GGA-PBE predicts that B2 TiCu in Pm-3m has a magnetic moment per atom of 0.43 μ_B/atom. PBE+D3(BJ) predicts that zinc(II) chloride in #166 (remark: doubtful) has an orientationally averaged effective hole mass (harmonic average) of 1.762 m0. GW (G₀W₀@PBE) gives zirconium(IV) silicate in #65 (in the GeSiO4 lattice) a computed E_g^dir of 3.340 eV. GGA-PBEsol gives Sr2ZrSnO6 in #25 (remark: doubtful) an orientationally averaged effective hole mass (harmonic average) of 1.374 m0. MACE-MPA-0 (machine-learned potential) gives a nanosheet of LaYGeI2 (biaxially strained in plane by -0.75%) an energy relative to the unstrained structure of 0.863 meV atom⁻¹ and an average in-plane stress σ_2D (+ tensile, − compressive) of -0.556 N/m. Measurements on Ba2BiTaO6 (R-3) find a band gap of 3.2 eV (film, 40 nm, optical absorption). HSE06@PBE gives Ba2BiTaO6 in #25 a computed energy gap of 3.03 eV. GGA-PBE gives ZnAl in #8 a shortest Zn–neighbor distance in the first coordination shell of 2.794 Å and a longest center-to-vertex distance in the Zn coordination polyhedron of 2.867 Å. GGA-PBE predicts that B2NP in #156 has an orientationally averaged effective hole mass (harmonic average) of 0.335 m0, a shear modulus (VRH average) of 188.4 GPa, a Young's modulus (Voigt–Reuss–Hill average) of 436.4 GPa, an elastic stiffness constant C11 of 449.5 GPa and an elastic stiffness constant C12 of 91.42 GPa. Measurements on YAlO3 (perovskite, Pnma) find a formation enthalpy of -1813.4 kJ/mol (298 K). GGA-PBEsol predicts that hexagonal yttrium monoaluminate has an E_form of -3.33 eV atom⁻¹. GGA-PBEsol predicts that Li4TeSeO8 in #38 (-3% (001) biaxial strain) has a cell parameter a of 6.086 Å, a cell parameter along the b axis of 5.664 Å, a c-axis length of 9.006 Å, a ρ of 3.876 g/cm³, a mean NN distance of 1.812 Å and a shortest Se–neighbor distance in the first coordination shell of 1.659 Å. GGA-PBEsol predicts that sulvanite-type copper tantalum sulfide has an average volume per atom of 20.1 Å^3/atom. GGA-PBE gives a nanosheet of Ga4Se3S a m_e* of 0.18 m0. DFT-LDA predicts that hafnium(IV) telluride in #194 (remark: without LO-TO splitting) has a maximum zone-center phonon frequency (no LO-TO splitting) of 187 1/cm. As measured, Fe0.4Ni0.6 (alloy, Fm-3m) has a saturation moment per atom of 1.45 μB. WC predicts that Fe2Ni3 in #139 has a magnetic moment per atom of 1.40 μ_B/atom. WC predicts that Si2COS in #9 (uniaxial [010] strain of -1.6%) (remark: doubtful) has a m_e* of 0.61 m0. optB88-vdW gives Pd2Au in Cmcm (at 8 GPa) an average volume per atom of 15.5 Å^3/atom. Measurements on PbTiO3 (tetragonal perovskite, P4mm) find a bulk modulus of 88 GPa (single crystal, Brillouin light scattering). DFT-LDA predicts that cubic perovskite lead(II) titanate (Pmmm initial structure) has a bulk modulus of 207 GPa. GGA-PBEsol predicts that barium zirconium oxide in #140 (-1.5% uniaxial deformation along [001], cell otherwise fixed) has a m_e* of 0.49 m0. PET-MAD-S 1.6 (machine-learned potential) predicts that Cs2AuPCl6 in #123 (remark: without LO-TO splitting) has a maximum zone-center phonon frequency (no LO-TO splitting) of 259 1/cm. HSE06@PBE predicts that In3GaSe4 in P3m1 (+2% biaxial strain in the (10-10) plane, other dimensions held) has a computed energy gap of 0.82 eV. GGA-PBEsol gives InGaN2 in #115 (remark: without LO-TO splitting) a maximum zone-center phonon frequency (no LO-TO splitting) of 611 1/cm. In the lab, Ta2O5 (phase not stated) at ambient pressure shows a band gap of 4.0 eV (approximate). GGA-PBE gives ditantalum pentoxide in #139 (external pressure of 3 GPa) a computed energy gap of 1.71 eV. PBE+D4 predicts that LiBiCl4 in C2/m (remark: doubtful) has a m_e* of 0.80 m0. r²SCAN gives KGdIr2S6 in #123 (remark: doubtful) a density of states within about 0.2 eV of the Fermi energy of 0.753 states/eV per atom and a near-E_F spin polarization of 5.37 %.